Q: What does DFT (r2SCAN) give for Hf₂Co (space group I4/mcm, no. 140) (remark: doubtful)?
A: The cell parameter a is 6.221 Å.

Task: estimate the hybrid DFT (HSE06) result for Nb2AlC (space group R3m).
Answer: mean atomic volume 14.4 Å3/atom

Q: What does DFT (PBEsol) give for Li₂O (space group Fm3̄m, no. 225) ((110) in-plane biaxial strain of +0.8%) (remark: without LO-TO splitting)?
A: The highest phonon wavenumber at q = 0 (without LO–TO splitting) is 532 cm^-1.
In the lab, unstrained Li2O (antifluorite, Fm-3m) shows a highest zone-centre phonon of 520 cm⁻¹ (powder, Raman spectroscopy).

Q: What does DFT (PBEsol) give for SnCu (space group R-3m)?
A: The mean atomic volume is 18.2 Å3/atom.
When SnCu (P63/mmc) is measured, the volume is 19.33 Å³/atom (diffraction).

Task: estimate the DFT (PBEsol) result for Sr₆Bi₃IBr₂ (space group C2/m, no. 12) ((001) in-plane biaxial strain of +4.5%).
Answer: ΔE vs. the undeformed cell 18.16 meV atom⁻¹ and direction-averaged in-plane stress σ_ip (positive for tension) 1.616 GPa

Q: What does DFT (PBEsol) give for HfTiS₄ (space group Pmn2₁, no. 31)?
A: The mean atomic volume is 21.2 Å3/atom.

Q: What does hybrid DFT (HSE06) give for AlAg₂InO₄ (space group P3̄m1, no. 164)?
A: The calculated band gap is 2.08 eV.

Task: estimate the r2SCAN+D3(BJ) result for InTe (space group P6̄m2, no. 187).
Answer: calculated minimum direct band gap 0.764 eV
Experiment gives InTe (tetragonal TlSe-type, I4/mcm) a band gap of 0.4 eV (77 K, scanning tunnelling spectroscopy).

Q: What does hybrid DFT (HSE06) give for La₄Ga₄O₄Se₃S₅ (space group Pm, no. 6)?
A: The directionally averaged hole effective mass (harmonic mean) is 2.389 m_e, the G_Hill is 36.54 GPa, the E_VRH is 94.91 GPa, the highest phonon frequency at q = 0 for the cell used in the calculation is 696.1 cm^-1, the enthalpy of mixing ΔH_mix from the Pbcm end members LaGaOS₂ and LaGaOSe₂ is 8.576 meV atom⁻¹ and the Poisson's ratio (Voigt–Reuss–Hill average) is 0.299.

Q: What does rVV10 give for YBiO2I2 (space group P4mm) (+1% biaxial strain in the (001) plane)?
A: The ΔE vs. the undeformed cell is 1.957 meV atom⁻¹ and the direction-averaged in-plane stress σ_ip (positive for tension) is 1.250 GPa.

Q: What does DFT (r2SCAN) give for BaInGa₃ (space group I4̄m2, no. 119) ((001) in-plane biaxial strain of +2%)?
A: The cell parameter a is 4.772 Å, the unit-cell parameter c is 10.89 Å, the density is 6.180 g cm⁻³, the nearest-neighbor distance averaged over all atoms is 2.861 Å, the shortest In nearest-neighbour distance is 2.788 Å and the maximum distance from In to its first-shell neighbors is 2.788 Å.

Task: estimate the SevenNet-0 (machine-learned potential) result for TiNiIrSn (space group I4̄m2, no. 119) (remark: without LO-TO splitting).
Answer: highest phonon wavenumber at q = 0 (without LO–TO splitting) 188 cm^-1

Q: What does DFT (PBEsol) give for KNa₂BiO₄ (space group I4̄2m, no. 121)?
A: The bulk modulus is 35 GPa.

Task: estimate the hybrid DFT (HSE06) result for L12 Pt₃Sn ((111) in-plane biaxial strain of +0.5%).
Answer: lowest optical-branch frequency at the BZ center (negative for an imaginary mode) 91.41 cm^-1

Q: What does DFT (PBEsol) give for CaMgGa₂Al (space group I4̄m2, no. 119)?
A: The (ρλ)_ab is 16.49 10⁻¹⁶ Ω m², the bulk resistivity × MFP, c direction is 32.65 10⁻¹⁶ Ω m², the Poisson's ratio (Voigt–Reuss–Hill average) is 0.198, the longitudinal wave speed c_L in a polycrystal is 5.527 km/s, the transverse wave speed c_T in a polycrystalline solid is 3.392 km/s and the elastic Debye temperature θ_D is 406.8 K.

Q: What does DFT (LDA) give for KTlPb₂Cl₆ (space group R3, no. 146) ((101̄0) in-plane biaxial strain of +2%)?
A: The calculated minimum direct band gap is 3.297 eV.

Task: estimate the CHGNet 0.3.0 (machine-learned potential) result for VFe (space group P2₁/m, no. 11) (remark: not the ground state; doubtful: the cells may differ in a second way, such as a distortion that only some of them made, so their differences needn't come from the stated change).
Answer: lowest optical-branch frequency at the BZ center (negative for an imaginary mode) 101.0 cm^-1

Q: What does optB88-vdW give for MgHfSiO₅ (space group Cc, no. 9) (remark: doubtful: it includes the strain energy of another functional's geometry)?
A: The formation energy is -3.33 eV/atom.

Task: estimate the WC result for Li2ZnPbO4 (space group I-42m) (on the lattice of Li2CdPbO4).
Answer: calculated minimum direct band gap 0.497 eV

Task: estimate the SCAN result for Sn₇C (space group Pmm2, no. 25) (remark: doubtful: it includes the strain energy of another functional's geometry).
Answer: formation energy 0.39 eV/atom

Task: estimate the MS-B86bl result for BaSr3O4 (space group Pm-3m).
Answer: mean atomic volume 18.9 Å3/atom

Task: estimate the hybrid DFT (HSE06) result for In₂Ga₂AlAs₃P₂ (space group Cm, no. 8) (remark: doubtful: it includes the strain energy of another functional's geometry).
Answer: enthalpy of mixing ΔH_mix from the Imm2 end members In₂Ga₂AlP₅ and In₂Ga₂AlAs₅ 7.251 meV atom⁻¹

Q: What does vdW-DF give for MgTe (space group R3̄m, no. 166) (uniaxially strained by +2% along [112̄0], zero transverse strain)?
A: The calculated minimum direct band gap is 2.294 eV.
In the lab, unstrained MgTe (F-43m) shows a band gap of 3.5 eV (quoted in the Experimental column of Table 1).

Q: What does DFT (PBEsol) give for NbRhCoNi₃ (space group R3m, no. 160) (remark: not the ground state)?
A: The mean atomic volume is 11.8 Å3/atom.